{"formula": "As2Au3K", "sg": "P1", "case": "no spin", "xc": "r2SCAN", "volume [Å³ per atom]": 30.0}
{"formula": "CaCo2Zn3", "sg": "P6/mmm", "xc": "r2SCAN", "volume [Å³ per atom]": 16.0}
{"formula": "AlMn2Pt2", "sg": "I4/mmm", "xc": "r2SCAN", "volume [Å³ per atom]": 14.6}
{"formula": "Co2Li2O11P3", "sg": "P1", "xc": "r2SCAN+U", "volume [Å³ per atom]": 12.3}
{"formula": "BaMg2As2", "sg": "Pnma", "xc": "r2SCAN", "volume [Å³ per atom]": 26.3}
{"formula": "As4CaRh6", "sg": "R-3m", "observed": "As4CaRh6 (P-6m2): volume = 15.33 Å³/atom (diffraction)", "xc": "r2SCAN", "volume [Å³ per atom]": 15.7}
{"formula": "BaFe2O5Sm", "sg": "P4/mmm", "xc": "HSE06", "volume [Å³ per atom]": 13.0}
{"formula": "CsCl-type TlF", "sg": "Pm-3m", "observed": "TlF (Pma2): volume = 21.63 Å³/atom (diffraction)", "xc": "PBE", "volume [Å³ per atom]": 20.2}
{"formula": "CaReO3", "sg": "Pnma", "xc": "r2SCAN", "volume [Å³ per atom]": 11.7}
{"formula": "Cl2Zr", "sg": "P2/m", "observed": "Cl2Zr (R3m): volume = 21.33 Å³/atom (diffraction)", "xc": "r2SCAN+D4", "volume [Å³ per atom]": 25.2}
{"formula": "Br4I2K2Pd", "sg": "Imm2", "xc": "r2SCAN", "volume [Å³ per atom]": 33.7}
{"formula": "Cl6NaRu", "sg": "R-3m", "xc": "r2SCAN+rVV10", "volume [Å³ per atom]": 27.5}